{"formula": "fcc Ir", "sg": "Fm-3m", "case": "+1.5% biaxial strain in the (111) plane", "xc": "MEAM (force field)", "total energy per atom referenced to zero strain [meV per atom]": 15.28, "average in-plane normal stress (+ tensile, − compressive) [GPa]": 11.07}
{"formula": "AgO", "sg": "P4_2/mmc", "case": "biaxially strained by -0.75% in the (001) plane", "xc": "PET-OMat-S (machine-learned potential)", "remark": "without LO-TO splitting", "maximum zone-center phonon frequency (no LO-TO splitting) [cm⁻¹]": 437}
{"formula": "beta-ZrNCl", "case": "biaxially strained by -1.5% in the (0001) plane", "xc": "LDA", "me* [m_e]": 0.82}
{"formula": "NbIr2TiO8", "sg": "Cmmm", "case": "8 GPa", "xc": "r²SCAN", "density of electronic states g(E) within roughly 0.4 eV on either side of the Fermi level [states/eV per atom]": 0.266}
{"formula": "MoSSe", "case": "sheet, +1.2% biaxial strain in its plane", "xc": "Stillinger-Weber (force field)", "total energy per atom referenced to zero strain [meV per atom]": 3.360, "average in-plane stress (tensile positive) [N/m]": 1.459}
{"formula": "Cu4Nb5Si4", "sg": "I4/m", "case": "biaxially strained by +0.5% in the (001) plane", "xc": "MACE-MPA-0 (machine-learned potential)", "total energy per atom referenced to zero strain [meV per atom]": 0.647, "average in-plane normal stress (+ tensile, − compressive) [GPa]": 1.425}
{"formula": "ZrS2", "case": "two-dimensional (2D) nanosheet, in-plane strain: +1%, biaxial", "xc": "MACE-MPA-0 (machine-learned potential)", "remark": "without LO-TO splitting", "maximum zone-center phonon frequency (no LO-TO splitting) [cm⁻¹]": 306}
{"formula": "MgAl2O4 spinel", "sg": "Fd-3m", "case": "at 10 GPa", "xc": "GLLB-SC", "calculated direct band gap [eV]": 9.487}
{"formula": "MoPtS2Te2", "sg": "P3m1", "xc": "LDA", "density of electronic states g(E) within roughly 0.2 eV on either side of the Fermi level [states/eV per atom]": 0.586}
{"formula": "Al8CuPtIr2", "sg": "C222", "xc": "SevenNet-0 (machine-learned potential)", "cell volume per atom [Å^3/atom]": 15.8}
{"formula": "SnTaS2Se2", "sg": "P-6m2", "xc": "PBEsol", "remark": "doubtful: it includes the strain energy of another functional's geometry", "formation energy per atom [eV per atom]": -0.45}
{"formula": "C14 Fe2Sc", "sg": "P6_3/mmc", "case": "spin polarisation off", "xc": "PBEsol", "cell volume per atom [Å^3/atom]": 12.9, "experiment": "Fe2Sc (Fd-3m): volume 14.53 Å³/atom (diffraction)"}